{"compound": "Cu3AsCl3", "space_group": "Pm", "method": "revTPSS", "remark": "doubtful: it includes the strain energy of another functional's geometry", "E_form [eV atom⁻¹]": -0.22}
{"compound": "C10H2Br2O2S2", "space_group": "C2/c", "method": "r2SCAN+D3(BJ)", "E_form [eV atom⁻¹]": -0.09}
{"compound": "Ni5CoFe2", "space_group": "Pmmm", "method": "PET-OMat-S (machine-learned potential)", "E_form [eV atom⁻¹]": -0.08}
{"compound": "C13H9BrN2O2Te", "space_group": "P21/c", "method": "rVV10", "E_form [eV atom⁻¹]": -0.10}
{"compound": "LaHI2", "space_group": "R3m", "method": "RPA@r2SCAN", "remark": "doubtful: it includes the strain energy of another functional's geometry", "E_form [eV atom⁻¹]": -1.57}
{"compound": "Mn5Co", "space_group": "Amm2", "method": "DFT (PBEsol)", "E_form [eV atom⁻¹]": -0.05}
{"compound": "ordered Sn0.5Si0.5C", "space_group": "R3m", "method": "r2SCAN+rVV10", "E_form [eV atom⁻¹]": 0.59}
{"compound": "ordered Hf0.2Ti0.8Te2", "space_group": "P-3m1", "method": "r2SCAN+D3(BJ)", "E_form [eV atom⁻¹]": -0.86}
{"compound": "InGa2ScN4", "space_group": "Pmm2", "method": "RPA@r2SCAN", "E_form [eV atom⁻¹]": -0.67}
{"compound": "NbCaBa2Se6", "space_group": "C2/m", "method": "hybrid DFT (HSE06)", "remark": "doubtful: it includes the strain energy of another functional's geometry", "E_form [eV atom⁻¹]": -1.50}
{"compound": "TiCo2Ge", "space_group": "P42/mmc", "method": "SOGGA", "remark": "doubtful: it includes the strain energy of another functional's geometry", "E_form [eV atom⁻¹]": -0.40, "experiment": "TiCo2Ge (Fm-3m): formation enthalpy = -237.2 kJ/mol (powder, 298 K, high-temperature direct synthesis calorimetry)"}
{"compound": "Mg2SSe", "space_group": "Pmmn", "method": "MACE-MPA-0 (machine-learned potential)", "E_form [eV atom⁻¹]": -1.33}
{"compound": "TlAu6La2", "space_group": "P-3m1", "method": "DFT (PBEsol)", "E_form [eV atom⁻¹]": -0.54}
{"compound": "Sn2CoCu4S7", "space_group": "C2", "method": "WC", "remark": "not the ground state; doubtful: it includes the strain energy of another functional's geometry", "E_form [eV atom⁻¹]": -0.30}
{"compound": "C18H10Cl2O2Se2", "space_group": "P-1", "method": "DFT-LDA", "remark": "doubtful: it includes the strain energy of another functional's geometry", "E_form [eV atom⁻¹]": -0.10}
{"compound": "SnAlBa2P", "space_group": "P2_1/m", "method": "PET-OMat-S (machine-learned potential)", "E_form [eV atom⁻¹]": -0.75}
{"compound": "MgZnSiAl2", "space_group": "I4mm", "method": "rMS-RPBEl", "remark": "doubtful: it includes the strain energy of another functional's geometry", "E_form [eV atom⁻¹]": 0.03}
{"compound": "Li8Ag", "space_group": "I4/mmm", "method": "DFT (r2SCAN)", "E_form [eV atom⁻¹]": -0.05}
{"compound": "CoLiC4O4", "space_group": "I-4m2", "method": "DFT (r2SCAN)", "E_form [eV atom⁻¹]": -0.80}
{"compound": "Hg2PdMg4", "space_group": "R-3m", "method": "MS2", "remark": "doubtful: it includes the strain energy of another functional's geometry", "E_form [eV atom⁻¹]": -0.38}
{"compound": "TaRu3O8", "space_group": "R-3", "method": "DFT (PBEsol)", "E_form [eV atom⁻¹]": -1.45}
{"compound": "TlSiTe3", "space_group": "C2/m", "method": "DFT (r2SCAN)", "remark": "doubtful: it includes the strain energy of another functional's geometry", "E_form [eV atom⁻¹]": -0.11}
{"compound": "PtNi8", "space_group": "I4/mmm", "system": "spins ferromagnetic", "method": "hybrid DFT (HSE06)", "remark": "doubtful: it includes the strain energy of another functional's geometry", "E_form [eV atom⁻¹]": -0.13}
{"compound": "ZnAgCaSi2", "space_group": "C2", "method": "DFT (PBEsol)", "E_form [eV atom⁻¹]": -0.36}